| Formula | Space group | Case | Functional | Remark | ω$_{max}$(Γ) [1/cm] | experimental value |
|---|---|---|---|---|---|---|
| Sr$_{2}$ZrTiO$_{6}$ | P4/mmm, No. 123 | pressure: 15 GPa | PET-OMat-S (machine-learned potential) | without LO-TO splitting | 897 | - |
| CaSeO$_{4}$ | Cmcm, No. 63 | - | r2SCAN meta-GGA | without LO-TO splitting | 907 | - |
| Cd$_{4}$Zn$_{2}$S$_{3}$Se$_{3}$ | P3m1, No. 156 | - | Stillinger-Weber (force field) | without LO-TO splitting | 415 | - |
| WSSe | R3m | - | optB88-vdW | without LO-TO splitting | 405 | WSSe (Janus 2H-type monolayer, P3m1): highest zone-centre phonon 423 cm⁻¹ (monolayer, 10 K, Raman) |
| wurtzite GaN | P63mc | +1.5% uniaxial strain along [11-20] | PET-OMat-S (machine-learned potential) | without LO-TO splitting | 666 | unstrained GaN (P63mc): highest zone-centre phonon 692 cm⁻¹ (300 K, inelastic x-ray scattering) |
| wurtzite GaAs | - | cell parameters taken from AlAs | GFN1-xTB (tight binding) | without LO-TO splitting | 265 | GaAs (P63mc): highest zone-centre phonon 267 cm⁻¹ (nanostructure, Raman scattering at room temperature) |
| Ag$_{3}$AsO$_{4}$ | P-43n, No. 218 | cell parameters taken from Ag$_{3}$PO$_{4}$ | MACE-MPA-0 (machine-learned potential) | without LO-TO splitting | 721 | - |
| NiZnSn$_{2}$ | P-3m1, No. 164 | pressure: 2.5 GPa | GGA-PBEsol | without LO-TO splitting | 250 | - |
| KLaTi2O6 | P4/mmm | - | PBEsol+U | without LO-TO splitting | 739 | - |
| 2H delafossite CuInO$_{2}$ | - | - | GGA-PBE | without LO-TO splitting | 673 | CuInO2 (3-layer polytype, R-3m): highest zone-centre phonon 678 cm⁻¹ (powder, Raman) |
| Li3Mg | Fm-3m | - | GGA-PBE | without LO-TO splitting | 331 | - |
| TiN | Fm-3m, No. 225 | cell parameters taken from InN | WC | without LO-TO splitting | 154 | - |
| KSbN2O8 | R-3 | - | GGA-PBE | without LO-TO splitting | 1331 | - |
| CaAuBi | F-43m, No. 216 | - | PBE+D3 | without LO-TO splitting | 172 | - |
| ordered Mg$_{0.75}$Zn$_{0.25}$O | Cmmm, No. 65 | - | GGA-PBE | without LO-TO splitting | 546 | - |
| ordered Na$_{0.5}$Li$_{2.5}$P | P3m1, No. 156 | - | GGA-PBEsol | without LO-TO splitting | 460 | - |
| SiO$_{2}$ | Pna2$_{1}$, No. 33 | uniaxial [001] strain of -0.8% | non-SCC DFTB (tight binding) | without LO-TO splitting | 1173 | unstrained SiO2 (rutile (stishovite), P42/mnm): highest zone-centre phonon 967 cm⁻¹ (Raman scattering) |
| MoSb | P-6m2 | - | DFT-LDA | without LO-TO splitting | 261 | - |
| Rb$_{2}$NaFeF$_{6}$ elpasolite | - | - | BLYP | without LO-TO splitting | 478 | - |
| GaAlSeO$_{6}$ | P-42$_{1}$m, No. 113 | - | GGA-PBE | without LO-TO splitting | 775 | - |
| GaAl2BN4 | Cm | - | PET-OMat-S (machine-learned potential) | without LO-TO splitting | 819 | - |
| KNbO$_{3}$ | C2/m, No. 12 | - | GGA-PBEsol | without LO-TO splitting | 733 | KNbO3 (orthorhombic perovskite, Amm2): highest zone-centre phonon 602 cm⁻¹ (ceramic, 300 K, Raman scattering) |
| TiNbCo3Al3 | R-3m | - | MACE-MPA-0 (machine-learned potential) | without LO-TO splitting | 407 | - |
| Sb$_{2}$Se$_{2}$Te | - | 2D sheet, biaxially strained in plane by +3% | GGA-PBE | without LO-TO splitting | 176 | - |
| IrCo$_{4}$Si$_{10}$ | I4/mmm, No. 139 | - | MACE-MPA-0 (machine-learned potential) | without LO-TO splitting | 368 | - |
| NiAgCu$_{2}$ | P4/mmm, No. 123 | - | MACE-MPA-0 (machine-learned potential) | without LO-TO splitting | 220 | - |
| θ-TaN | P-6m2 | +1% biaxial strain in the (0001) plane, other dimensions held | GGA-PBE | without LO-TO splitting | 513 | - |
| ordered Hf$_{0.5}$Zr$_{0.5}$O$_{2}$ | P2$_{1}$/c, No. 14 | - | GGA-PBEsol | without LO-TO splitting | 784 | - |
| Y$_{2}$O$_{3}$ | R-3c, No. 167 | biaxial ε$_{∥}$ = +0.75%, (0001) plane | GGA-PBE | without LO-TO splitting | 557 | unstrained Y2O3 (Ia-3): highest zone-centre phonon 592 cm⁻¹ (powder, Raman) |
| Ta$_{2}$Cr$_{3}$CN$_{4}$ | Amm2, No. 38 | - | PET-OMat-S (machine-learned potential) | without LO-TO splitting | 725 | - |
| Ti$_{2}$AlN$_{3}$ | P6$_{3}$mc, No. 186 | cell parameters taken from In$_{2}$AlN$_{3}$ | GGA-PBE | without LO-TO splitting | 528 | - |
| rhombohedral GeTe | - | pressure: 3 GPa | DFT-LDA | without LO-TO splitting | 119 | GeTe (rhombohedral, R3m) at ambient pressure: highest zone-centre phonon 122 cm⁻¹ (A1 mode, Raman) |